{"compound": "Ti2Ge3Si", "space_group": "C2221", "system": "interstitial He", "method": "r2SCAN meta-GGA", "He–host binding energy for a single guest atom [eV]": -3.47, "ΔV on adding one He atom [Å3]": 11.8, "change in total magnetization of the cell upon insertion of one He atom [Bohr magnetons]": 0.00}
{"compound": "CsSrH3", "space_group": "Pm-3m", "method": "r2SCAN+U ΔSCF, scaled to measurement", "estimated lowest 4f→5d absorption energy of Ce³⁺ [eV]": 2.41}
{"compound": "Mg31ReC48", "space_group": "No. 8", "method": "r2SCAN meta-GGA", "enthalpy of formation [eV atom⁻¹]": 0.15}
{"compound": "ErBi2O4I", "space_group": "No. 123", "method": "the study of doping limits (r2SCAN, against HSE06's band edges)", "CBM energy minus n-type Fermi-level pinning energy [eV]": -0.33, "EF − EV at the p-type doping limit [eV]": 0.31}
{"compound": "Li2GeTeO6", "space_group": "No. 146", "method": "HSE06 hybrid DFT", "magnetic moment per atom [μB per atom]": 0.00}
{"compound": "K3TlPr4Te8", "space_group": "No. 166", "method": "HSE06 hybrid DFT", "remark": "4f levels left out", "calculated bandgap energy [eV]": 1.74}
{"compound": "BiAl(BO3)2", "space_group": "R-3", "method": "r2SCAN meta-GGA", "EST(h⁺) [eV]": 0.45, "hole polaron level above the VBM [eV]": 1.31}
{"compound": "ThSiO4", "space_group": "P21/c", "method": "r2SCAN meta-GGA", "average volume per atom [Å³/atom]": 12.4, "lab value": "volume = 12.34 Å³/atom (100 K, diffraction)"}
{"compound": "AgCuZnSnSe4", "space_group": "I-4", "system": "(101) surface", "method": "r2SCAN+rVV10", "surface energy γ [J/m^2]": 0.48}
{"compound": "AgZnInTe3", "space_group": "Cm", "system": "(010) surface", "method": "r2SCAN meta-GGA", "surface energy γ [J/m^2]": 0.27}
{"compound": "Al3BC (10-10) surface", "space_group": "No. 194", "method": "the study of adsorption in HSE06 (starting from r2SCAN's structures)", "remark": "at this coverage", "HSE06 ΔE_ads(H) [eV]": -0.19}
{"compound": "Ti2Fe3Si (0001) surface", "space_group": "No. 194", "method": "r2SCAN meta-GGA", "*COOH adsorption energy ΔE from r2SCAN [eV]": -2.72, "*HCOO adsorption energy ΔE from r2SCAN [eV]": -3.60, "r2SCAN adsorption energy difference (COOH minus HCOO) [eV]": 0.882}